r2SCAN+rVV10 gives SnNb2O6 in P-31m a mean atomic volume of 13.7 Å³ per atom. As measured, SnNb2O6 (C2/c) has a volume of 12.87 Å³/atom (diffraction).